Simulation summary

When VSi2O6 (C2/c) is calculated with r2SCAN+U (remark: the magnetic order is undecided), the maximum local magnetic moment is 0.79 μB, the magnetic polarization J is 0.11 T and the energy by which FM order is favored over the best competing order is 0.0 meV per magnetic atom.
When monoclinic CsPN2 (C2/c, monoclinic) is calculated with rev-vdW-DF2, the crystal density is 4.08 g/cm^3 and the energy above the convex hull of competing phases is -20 meV atom⁻¹.
We ran HSE06 with spin-orbit coupling where it matters, over all directions on zinc-blende Ge0.5Si0.5 and found that its me* is 0.28 m0.
When diopside (CaMgSi2O6) (C2/c) is calculated with r2SCAN, the average volume per atom is 11.0 Å³ per atom. In the lab, it shows a volume of 10.98 Å³/atom (diffraction).
We ran HSE06 on CuCrHfSe4 (Imma) and found that its computed min. direct gap is 0.73 eV.
When monoclinic KAgZrTe3 (P2_1/m, monoclinic) is calculated with r2SCAN, the crystal density is 5.43 g/cm^3, the energy above the convex hull of competing phases is -44 meV atom⁻¹ and the crystal binding energy relative to isolated atoms is 3.67 eV per atom.
When monoclinic Zr5N2(71-1) surface (C2/c, monoclinic) is calculated with r2SCAN, the specific surface energy is 2.05 J m-2.
We ran r2SCAN with the gap of HSE06, with independent particles on monoclinic Ag2Nb4O11 (Cc, monoclinic) and found that its optical constant k of the film at 633 nm is 0.00 and its thin-film refractive index (n) at λ = 633 nm is 2.42.